orthorhombic Ca$_4$Ni$_4$Ge$_3$ (Cmcm, no. 63)
functional: PBE
net magnetic moment μ: 0.00 μ_B/atom

orthorhombic Na$_2$GdSi$_4$ (Ima2, no. 46)
functional: PBE+U
volume per atom: 22.0 Å3/atom

AgCoO2 (R-3m)
functional: PBE
remark: without LO-TO splitting
highest optical phonon frequency at Γ: 614 cm^-1

tetragonal SnSi$_3$ (P$\bar{4}$m2, no. 115), -1.5% biaxial strain in the (001) plane
functional: PBE0
calculated minimum vertical band gap: 1.865 eV

tetragonal Nb$_2$RuCo (P4/mmm, no. 123)
functional: PBEsol
remark: not the ground state
calculated VBM–CBM gap: 0.00 eV

Ba2TiSnO6 (P4mm), +1% biaxial strain in the (001) plane
functional: PBE
lattice strain perpendicular to the (001) planes: -0.874 %

tetragonal MgTiOs$_2$C$_4$ (P4mm, no. 99)
functional: PBE
density of states N(E) averaged over approximately E$_F$ ± 0.2 eV: 0.477 states/eV per atom

pre-perovskite PbTiO3 (I4/m), -2% uniaxial strain along [001]
functional: PBE
volume per atom: 15.3 Å3/atom
measured: unstrained PbTiO3 (I4/m): volume = 14.65 Å³/atom (293 K, diffraction)

monoclinic GeSn$_3$S$_5$Se$_3$ (Pm, no. 6)
functional: PBE+D3(BJ)
⟨d$_{NN}$⟩ (Ge site, 6-fold coordination): 2.504 Å

monoclinic InGa$_3$Al$_2$N$_6$ (Cm, no. 8), +3% biaxial strain in the (010) plane, other dimensions held
functional: PBEsol
calculated VBM–CBM gap: 1.25 eV

rhombohedral Ni$_6$Al$_7$In$_2$ (R3, no. 146), -2.4% uniaxial strain along [1-100]
functional: PBE
mean ε$_{trans}$: 0.664 %

monoclinic HfZrS$_4$ (P2/m, no. 10), +2% biaxial strain in the (100) plane, other dimensions held
functional: r²SCAN+rVV10
harmonic average of the effective mass of holes over crystal directions: 0.730 mₑ

monoclinic W$_3$Ag (P2/m, no. 10)
functional: LDA
formation enthalpy: 0.44 eV/atom

monoclinic HfSnS$_4$ (P2/m, no. 10)
functional: PBE+D3(BJ)
lowest Γ-point phonon frequency excluding acoustic modes (imaginary reported as negative): 42.59 cm^-1

orthorhombic MnFe$_2$Co$_2$ (Fmmm, no. 69)
functional: PBE
unit cell dimension a: 2.792 Å
unit-cell parameter b: 4.002 Å
unit-cell parameter c: 20.07 Å
density: 8.426 g/cc
⟨d$_{NN}$⟩: 2.440 Å
smallest first-neighbour distance of manganese: 2.440 Å

tetragonal TlAlSb$_2$ (P$\bar{4}$m2, no. 115), +3% shear strain between [100] and [001]
functional: PET-OMAD-S (machine-learned potential)
strain energy: 2.286 meV per atom
shear stress τ: 0.753 GPa

orthorhombic HfGe$_2$SiO$_8$ (Cmmm, no. 65), +1.2% uniaxial strain along [010]
functional: PBE
harmonic average of the effective mass of holes over crystal directions: 1.801 mₑ

S (P3121), +1.5% biaxial strain in the (0001) plane
functional: PBE+D3(BJ)
strain energy: 0.350 meV per atom
⟨σ$_∥$⟩ (tension positive): 0.242 GPa

WNbN2I2 (#8)
functional: PBE+D3(BJ)
density of states N(E) averaged over approximately E$_F$ ± 0.2 eV: 0.322 states/eV per atom

monoclinic GeSi$_2$O$_6$ (C2, no. 5), +1% uniaxial strain along [001]
functional: PBEsol
m$_e$*: 0.52 mₑ

cubic Sr$_2$ZrHfO$_6$ (Fm$\bar{3}$m, no. 225)
functional: PBEsol
formation enthalpy: -3.36 eV/atom

rhombohedral Li$_2$Br$_3$ (R$\bar{3}$c, no. 167)
functional: PBE
volume per atom: 24.3 Å3/atom

tetragonal MnCoNi$_4$Al$_4$ (P4mm, no. 99)
functional: LDA
density of states N(E) averaged over approximately E$_F$ ± 0.2 eV: 0.511 states/eV per atom
near-E$_F$ spin polarization: 9.29 %
largest atomic spin magnetic moment: 3.052 Bohr magnetons

monoclinic YGaAl$_4$N$_6$ (Cm, no. 8), +1.5% biaxial strain in the (100) plane
functional: HSE06@PBE
calculated VBM–CBM gap: 3.85 eV

Ge2Si (I-4m2), -1% biaxial strain in the (001) plane
functional: HSE06@PBE
calculated VBM–CBM gap: 0.95 eV

Zr4In2BO (P-3m1), at 8 GPa
functional: LDA
N(E$_F$): 0.459 states/eV per atom

monoclinic Ti$_4$CN$_3$ (C2/m, no. 12)
functional: PBEsol
unit cell dimension a: 9.919 Å
unit-cell parameter b: 2.987 Å
unit-cell parameter c: 5.173 Å
density: 5.400 g/cc
⟨d$_{NN}$⟩: 2.105 Å
conventional unit cell angle β: 100.0 deg

orthorhombic MnO$_2$ (Pnnm, no. 58), +1% uniaxial strain along [001]
functional: PBEsol
unit cell dimension a: 4.303 Å
unit-cell parameter b: 4.417 Å
unit-cell parameter c: 2.860 Å
density: 5.311 g/cc
⟨d$_{NN}$⟩: 1.873 Å
smallest first-neighbour distance of oxygen: 1.873 Å
measured: unstrained MnO2 (pyrolusite, P42/mnm): density = 5.026 g/cm³ (specific gravity)

hexagonal PdCo$_3$ (P$\bar{6}$m2, no. 187)
functional: PET-OMat-S (machine-learned potential)
lowest Γ-point phonon frequency excluding acoustic modes (imaginary reported as negative): 90.49 cm^-1

tetragonal BaPdO$_2$ (P4/mmm, no. 123)
functional: LDA
Fermi velocity averaged over the Fermi surface: 2.919 10⁵ m/s

Ba2SrMn2O6 (I4/mmm)
functional: r2SCAN
net magnetic moment μ: 0.73 μ_B/atom

cubic Ag2O (Pn-3m), +1.6% biaxial strain in the (110) plane
functional: r2SCAN
lowest Γ-point phonon frequency excluding acoustic modes (imaginary reported as negative): 43.58 cm^-1